We ran r2SCAN on Co3FeGe [Cmcm, no. 63] (at 4 GPa) and found that its DOS near EF (about ±0.2 eV) is 0.527 states/eV per atom, its spin polarization around the Fermi energy is -37.46 % and its highest spin moment of any atom is 3.026 μB.
When CsCl-type CoSi is calculated with r²SCAN+SOC, the highest spin moment of any atom is 0.939 μB and the largest single-atom μ_orb (magnitude) is 0.017 μB.
We ran r²SCAN+D3(BJ) on Nb3TeSe [Cmcm, no. 63] (remark: doubtful) and found that its DOS near EF (about ±0.2 eV) is 0.461 states/eV per atom.
When Pt3W [R-3m, no. 166] is calculated with HISS (remark: doubtful), the average Fermi velocity is 7.505 10⁵ m/s.
We ran PBEsol on MgCd3Se3Te [P3m1] (remark: without LO-TO splitting) and found that its highest-frequency Γ mode without LO–TO splitting is 281 cm-1.
When Hf3Ti3CoSeS [P-6] (+1.6% biaxial strain in the (0001) plane, other dimensions held) is calculated with HISS+SOC, the calculated bandgap energy is 0.00 eV.
We ran revTPSS on CdKRbO2 [I4mm, no. 107] (+1.5% biaxial strain in the (001) plane) and found that its conduction-band effective mass is 0.68 m0.
When Zr2Sn3SSe9 [P3m1, no. 156] (+3% uniaxial strain along [11-20]) is calculated with rev-vdW-DF2, the V/N is 25.9 Å³ per atom.
When GaNiZr4N2 [P-6m2, no. 187] (-1.5% biaxial strain in the (0001) plane) is calculated with PBEsol, the DOS near EF (about ±0.2 eV) is 0.653 states/eV per atom, the E(ε) − E(0) is 6.189 meV/atom and the ⟨σ∥⟩ (tension positive) is -4.482 GPa.
We ran HSE06 on Co3Mn2Si [P63/mmc, no. 194] and found that its DOS near EF (about ±0.4 eV) is 0.298 states/eV per atom, its spin polarization around the Fermi energy is -15.98 % and its highest spin moment of any atom is 4.129 μB.
When AlFeRuCr [F-43m, no. 216] is calculated with LAK, the V/N is 13.2 Å³ per atom.
We ran r2SCAN on rhombohedral CdUO4 (+3% biaxial strain in the (0001) plane) and found that its εzz (z normal to the (0001) plane) is -3.801 %.
When InGa5P3As3 [Pmm2] is calculated with r2SCAN, the V/N is 22.3 Å³ per atom.
When ZnAs2F12 [P-1, no. 2] (at 4.5 GPa) is calculated with HSE06+D3(BJ), the calculated bandgap energy is 7.02 eV.
When Ag2Pd5Zr [I4/mmm, no. 139] is calculated with WC, the calculated bandgap energy is 0.00 eV.
When Ni2PtCo3W2 [Pmm2, no. 25] (+1.5% uniaxial strain along [001]) is calculated with optB88-vdW, the calculated bandgap energy is 0.00 eV.
We ran rev-vdW-DF2 on SnPbO3 [C2/m, no. 12] (-0.75% biaxial strain in the (001) plane) and found that its V/N is 15.5 Å³ per atom. In experiments on unstrained SnPbO3 (Fd-3m), the volume is 15.39 Å³/atom (diffraction).
We ran HSE06 on TiCaK2Se4 [P2/m, no. 10] and found that its crystallographic density Dx is 3.724 g/cm^3, its mean nearest-neighbor separation is 2.807 angstrom, its unit cell dimension a is 7.119 angstrom, its length of lattice vector b is 3.997 angstrom, its c-axis lattice parameter is 7.880 angstrom and its lattice parameter β (conventional cell) is 106.5 °.
When Co4HfGe3 [I4/mmm, no. 139] is calculated with rMS-RPBEl, the calculated bandgap energy is 0.00 eV.
When Al4Cu5Ta [P4/mmm, no. 123] is calculated with r2SCAN, the V/N is 13.2 Å³ per atom.
When FeIr2Al3 [P4/mmm] is calculated with MACE-MPA-0 (machine-learned potential), the formation energy from the elements is -0.77 eV per atom.
When Y2H2BrI3 [P-3m1, no. 164] (P-3m1 order with 5% unlike pairs) is calculated with HSE06+D3, the crystallographic density Dx is 5.128 g/cm^3, the mean nearest-neighbor separation is 2.664 angstrom, the unit cell dimension a is 3.937 angstrom and the c-axis lattice parameter is 30.89 angstrom.
We ran HSE06 on Bi3SbTe6 [R3m, no. 160] and found that its calculated minimum direct energy gap is 0.715 eV.
We ran r2SCAN on SbGaO3 [Pm-3m, no. 221] and found that its conduction-band effective mass is 0.18 m0.
When Cu4PdAg3Hf4 [Fmm2, no. 42] is calculated with r2SCAN, the DOS near EF (about ±0.4 eV) is 0.430 states/eV per atom.
When Sc4BSb2 [I4/mmm, no. 139] is calculated with PBEsol, the V/N is 21.3 Å³ per atom.
We ran r2SCAN on Cu2InLuTe4 [P2/m, no. 10] and found that its crystallographic density Dx is 6.967 g/cm^3, its mean nearest-neighbor separation is 2.678 angstrom, its unit cell dimension a is 7.069 angstrom, its length of lattice vector b is 4.278 angstrom, its c-axis lattice parameter is 7.335 angstrom and its lattice parameter β (conventional cell) is 94.93 °.
We ran r2SCAN on Fe2PdNi5 [Pbam] (+1% biaxial strain in the (001) plane) and found that its calculated bandgap energy is 0.00 eV.
When MgCr4 [I4/m, no. 87] is calculated with PET-OMat-S (machine-learned potential), the polycrystalline shear modulus in the Voigt-Reuss-Hill approximation is 44.28 GPa, the isotropic Young's modulus in the Voigt–Reuss–Hill (VRH) scheme is 120.9 GPa, the C11 is 199.1 GPa, the C12 is 129.6 GPa, the C13 is 96.78 GPa and the C33 is 307.7 GPa.
We ran r2SCAN on Ru2SrBaO6 [Imm2, no. 44] and found that its calculated bandgap energy is 0.00 eV.
When Ga2Ir4VMg [P4/mmm, no. 123] is calculated with BEEF-vdW, the magnetic moment is 0.13 μB/atom.
We ran PBEsol on HgSr2PAs [Cmc21, no. 36] and found that its V/N is 27.1 Å³ per atom.